orthorhombic Mg2Cd4S5Se (Pmm2)
functional: HSE06
cell volume per atom: 20 Å3/atom

cubic Y3ScAg4 (Im-3m)
functional: PET-OMAD-S (machine-learned potential)
cell volume per atom: 22 Å3/atom

orthorhombic Ba4AsBr4Cl (Immm)
functional: r2SCAN
cell volume per atom: 40 Å3/atom

hexagonal Sc3Cu3SiGe2 (P-62m)
functional: PET-OMat-S (machine-learned potential)
cell volume per atom: 16 Å3/atom

In5SnSb3Te (P1), -1.2% uniaxial strain along [010]
functional: PET-OMat-S (machine-learned potential)
cell volume per atom: 37 Å3/atom

tetragonal TiVCo2P2 (P-4m2)
functional: r2SCAN
cell volume per atom: 13 Å3/atom

NaCl-type TlBr
functional: PBEsol
cell volume per atom: 35 Å3/atom
experiment: TlBr (Pm-3m): volume 31.52 Å³/atom (diffraction)

ZrAuIn (F-43m)
functional: LDA
cell volume per atom: 21 Å3/atom